Crystal, Space group, System, experiment, Method, Remark, V/N [A^3/atom]
tetragonal CsO2, I4/mmm, -, volume = 24.55 Å³/atom (diffraction), PET-OMat-S (machine-learned potential), -, 25
monoclinic ZnAu, P2_1/m, -, ZnAu (Pm-3m): volume = 15.58 Å³/atom (diffraction), DFT (PBEsol), -, 15
orthorhombic TaInO4, Cmcm, -, TaInO4 (P2/c): volume = 11.98 Å³/atom (diffraction), HSE06 hybrid DFT, -, 15
tetragonal Y2Sr2O5, P4/mmm, -, -, MS2, -, 17
tetragonal GaCo2Sc3, P4/mmm, ferromagnetic order, -, BEEF-vdW, -, 17
hexagonal Mo6BaKTe6, P-6, -, -, r²SCAN+SOC, -, 27
tetragonal BiSO, I4/mmm, -, -, SevenNet-0 (machine-learned potential), -, 19
hexagonal Ca3Sr3As4P2, P-62m, -, -, PET-OMAD-S+D3(BJ) (machine-learned potential), -, 26
orthorhombic BiAlS, Cmc2_1, -, -, SOGGA, -, 26
CaIrO3-type MgGeO3, -, +2% isotropic strain within the (100) plane, "unstrained MgGeO3 (C2/c): volume = 10.88 Å³/atom (293 K, diffraction)", PET-OMAD-S (machine-learned potential), -, 10
hexagonal Al2TaC2, P6_3/mmc, -, -, DFT (PBEsol), -, 12
tetragonal LiNi5P, P4/mmm, +4.5% uniaxial deformation along [110], -, r2SCAN meta-GGA, -, 11
rhombohedral SbP3, R3, -, -, MACE-MPA-0 (machine-learned potential), -, 23
CsCl-type ScAs, Pm-3m, -, ScAs (Fm-3m): volume = 20.39 Å³/atom (diffraction), mBEEF, -, 19
Pd7Al, I4/mmm, +0.8% biaxial strain in the (001) plane, -, MEAM (force field), -, 14
monoclinic AuPd8Ge2, C2/m, -3% isotropic strain within the (001) plane, -, DFT (PBEsol), -, 15
tetragonal ScBa2Se4, I4/mmm, -, -, TM, -, 31
orthorhombic Au5Mo, Cmmm, -, -, DFT (PBEsol), not the ground state, 17
cubic Ni3Ta, Pm-3m, -, Ni3Ta (Pmmn): volume = 12.22 Å³/atom (diffraction), DFT (PBEsol), -, 12
trigonal MnSeTe, P3m1, -, -, DFT-LDA, doubtful, 20
TaNb6WC4, P3m1, at 2 GPa, -, HSE06 hybrid DFT, -, 14
Na3Cl2Br, P-3m1, -, -, DFT (PBEsol), -, 23
triclinic C6F8O4, P-1, under 4.5 GPa pressure, -, rVV10, -, 10
trigonal AlCuBaF6, P312, under 1.5 GPa pressure, -, r2SCAN meta-GGA, -, 15
antifluorite Rb2O, Fm-3m, under 0.5 GPa pressure, Rb2O (Fm-3m) at ambient pressure: volume = 25.52 Å³/atom (diffraction), DFT (PBEsol), -, 25
orthorhombic Cu5Co9, Amm2, +3.6% isotropic strain within the (001) plane, -, MEAM (force field), -, 12
RuAl3Co2, P3m1, -, -, PET-OMat-S (machine-learned potential), -, 14
hexagonal CrS, P6_3/mmc, -, volume = 14.81 Å³/atom (diffraction), DFT (PBEsol), not the ground state, 13
rhombohedral WLuMg2O6, R3, -, -, SevenNet-0 (machine-learned potential), -, 12
trigonal Mo2NbZrN4, P-3m1, -, -, DFT (PBEsol), -, 10
Ba2CdS3, Pnma, -, volume = 27.77 Å³/atom (diffraction), rev-vdW-DF2, -, 29
tetragonal Ga2AuCuLa, I-4m2, -, -, r²SCAN+SOC, -, 20